Simulation summary

When CaAuSb (space group P6_3mc) (+2.4% biaxial strain in the (10-10) plane, other dimensions held) is calculated with DFT-r2SCAN, the strain energy per atom is 9.675 meV atom⁻¹ and the avg. in-plane stress (+ = tension) is 2.468 GPa.

As measured, FeNi2Se4 (C2/m) has a band gap of 0 eV (metallic, no gap). We ran OFR2 on FeNi2Se4 (space group C2/m) (spins parallel) and found that its computed E_gap is 0.0 eV.

We ran PET-MAD-S 1.6 (machine-learned potential) on Mg3Hg2S5 (space group I-4m2) and found that its volume per atom is 24 Å³/atom.

We ran AM05 on Ag4Ba2SrCaBi4 (space group C2/m) (remark: doubtful: it includes the strain energy of another functional's geometry) and found that its ΔEf is -0.6 eV atom⁻¹.

We ran HSE06+D3(BJ) on SrClI (space group C2/m) and found that its conduction-band effective mass is 0.33 m_e.

We ran rVV10 on Hf2Zr2Se7Te (space group Cm) (at 1.5 GPa) and found that its volume per atom is 26 Å³/atom.

We ran SevenNet-l3i5 (machine-learned potential) on NiCu4Al2 (space group R-3m) (+2.4% uniaxial strain along [11-20], other dimensions held) and found that its strain energy per atom is 4.156 meV atom⁻¹ and its σ (uniaxial, tension positive) is 4.220 GPa.

We ran mBEEF on AuMnO2 (space group R-3m) and found that its DOS within ~0.2 eV of EF is 0.429 states/eV per atom, its average band velocity magnitude at EF is 2.506 10⁵ m/s, its spin polarization near the Fermi level is 99.99 % and its largest local spin magnetic moment μ_spin is 3.940 μ_B.

We ran DFT-HSE06 on Ge4SeTe3 (space group Cm) (+5.4% shear strain between [010] and [001]) and found that its computed E_gap is 0.4 eV.

When MgAg2GeTe4 (space group Fmm2) is calculated with DFT-HSE06, the volume per atom is 32 Å³/atom.

When Ba2ZnO3 (space group Immm) (+1% uniaxial strain along [100]) is calculated with DFT-HSE06, the computed lowest direct bandgap is 2.146 eV, the orientationally averaged effective hole mass (harmonic average) is 1.515 m_e, the strain energy per atom is 0.459 meV atom⁻¹ and the σ (uniaxial, tension positive) is 0.961 GPa.

Experimentally, unstrained Sr2Ta2O7 (Cmc21) has a volume of 13.84 Å³/atom (diffraction). We ran DFT-r2SCAN on Sr2Ta2O7 (space group Cmc2_1) (-0.75% uniaxial strain along [010]) and found that its volume per atom is 14 Å³/atom.